[DFT (r2SCAN)] RhHf7O16 (P1, No. 1): mass density = 9.97 g/cm3, ΔE vs. competing phases = 82 meV/atom, crystal binding energy relative to isolated atoms = 7.34 eV/atom
[HSEsol] Cs16Cu16TeSe15 (Fmm2, No. 42): magnetic moment per atom = 0.0 μB per atom
[DFT (r2SCAN)] Nd2Mn4Ir13 (R3m): mass density = 16.50 g/cm3, ΔE vs. competing phases = 96 meV/atom, D(E_F) = 0.88 per eV per atom
[r²SCAN+rVV10] aluminium arsenate (P3_121, No. 152): heat of formation = -2.2 eV/atom [measured: formation enthalpy = -1431.1 kJ/mol, or -2.4721 eV/atom (298.15 K)]
[hybrid DFT (HSE06)] rutile-type silicon dioxide: calculated smallest direct gap = 7.66 eV [measured: optical gap = 8.75 eV (single crystal, 290 K, optical absorption threshold)]
[DFT (r2SCAN)] Co2AlGe (110) surface (Fm-3m, No. 225): surface energy γ = 1.6 J/m^2
[DFT (r2SCAN)] InMo3S3 (21-30) surface (P6_3/m, No. 176) (remark: perhaps lowered by a distortion): surface energy γ = 0.2 J/m^2
[hybrid DFT (HSE06)] CsDyZnO3 (Cmcm, No. 63) (remark: 4f levels left out): calculated smallest direct gap = 4.59 eV, calculated E_g (with SOC) = 4.48 eV
[r²SCAN+D4] Zn2TeI3 (P2_1/c, No. 14): mass density = 4.99 g/cm3, ΔE vs. competing phases = 28 meV/atom
[hybrid DFT (HSE06)] MgScCrS4 (Imma, No. 74): calculated bandgap energy = 2.5 eV
[DFT (r2SCAN)] Ti5Mn7 (P-3m1, No. 164): magnetic moment per atom = 0.6 μB per atom
[r²SCAN+D4] Si2Se (010) surface (Cmcm, No. 63): ionization potential (IP) = 4.8 eV
[r²SCAN+rVV10] Cu2TeCl2 (P-1, No. 2): magnetic moment per atom = 0.0 μB per atom
[the study of a defect (r²SCAN, against HSE06's band edges)] magnesium heptaboride (Imma, No. 74), Al_i defect: energy of formation of the defect with the Fermi energy at the gap centre, in the growth limit that favours it = 2.52 eV, formation energy of the interstitial with the Fermi level at midgap, referenced to the pure element = 2.42 eV
[hybrid DFT (HSE06)] BaPr2ZnO5 (I4/mcm): heat of formation = -2.8 eV/atom
[DD-RSH-CAM] C3O2S2F4 (P21/c): calculated bandgap difference (lowest direct − fundamental, DD-RSH-CAM) = 0.00 eV
[DFT (r2SCAN)] Hf4GaN2 (10-11) surface (P6_3/mmc, No. 194): work function Φ = 3.8 eV
[r²SCAN+U] MoP2O7 (C2, No. 5): V/N = 12 Å^3/atom [measured: MoP2O7 (Pa-3): volume = 12.53 Å³/atom (diffraction)]
[DFT (r2SCAN)] Ni3In2Se2 shandite: K_0 = 80 GPa
[DFT (r2SCAN)] wurtzite-kesterite CZSiS (032) surface (remark: may be polar): surface energy γ = 0.5 J/m^2
[r²SCANh] Ag3PSe4 (Pmn2_1, No. 31): calculated bandgap energy = 1.5 eV
[DFT (r2SCAN)] rock-salt magnesium telluride: V/N = 26 Å^3/atom [measured: MgTe (P63mc): volume = 32.42 Å³/atom (diffraction)]
[DFT (r2SCAN)] Zr4SiTe2 (Pnma): heat of formation = -0.8 eV/atom
[HISS] In4GeS4 (Pa-3, No. 205): calculated electronic band gap at the HISS level = 2.40 eV, calculated excess of the smallest direct bandgap over the fundamental bandgap at the HISS level = 0.00 eV
[RPBE] Mn12Fe17 (110) surface (I-43m, No. 217): E_ads(H) from RPBE = -0.594 eV
[G0W0 with spin-orbit coupling] BiOS (I4/mmm, No. 139): calculated bandgap energy = 1.0 eV
[G₀W₀@HSE06] CdZn2Se2S (Cmc2_1, No. 36), start: HSE06: minimum direct G0W0 band gap (HSE06 starting point) = 2.89 eV, G0W0 offset of the lowest direct gap above the band gap (HSE06 starting point) = 0.00 eV
[DFT (r2SCAN)] PrBi7Sn6O24 (P1, No. 1) (remark: 4f levels left out): calculated bandgap energy = 2.1 eV
[DFT (r2SCAN)] BaPt2Al (Pmmn, No. 59), neutral V_Ba defect: M_tot(with vacancy) − M_tot(pristine) = 0.00 μB
[DFT (r2SCAN)] gamma-C2S: separation between the STH level and the top of the valence band = 2.14 eV, self-trapped hole (STH) binding energy = 0.75 eV, STH level depth on oxygen = 2.14 eV
[DFT (r2SCAN)] Cs3GaO3 (C2/m, No. 12): E_b (hydrogenic donor) = 47.1 meV, orbit radius of a donor electron in the hydrogenic model = 11.9 Å, static dielectric constant for point-charge screening = 14.1
[DFT (r2SCAN)] B2 HfOs: K_0 = 237 GPa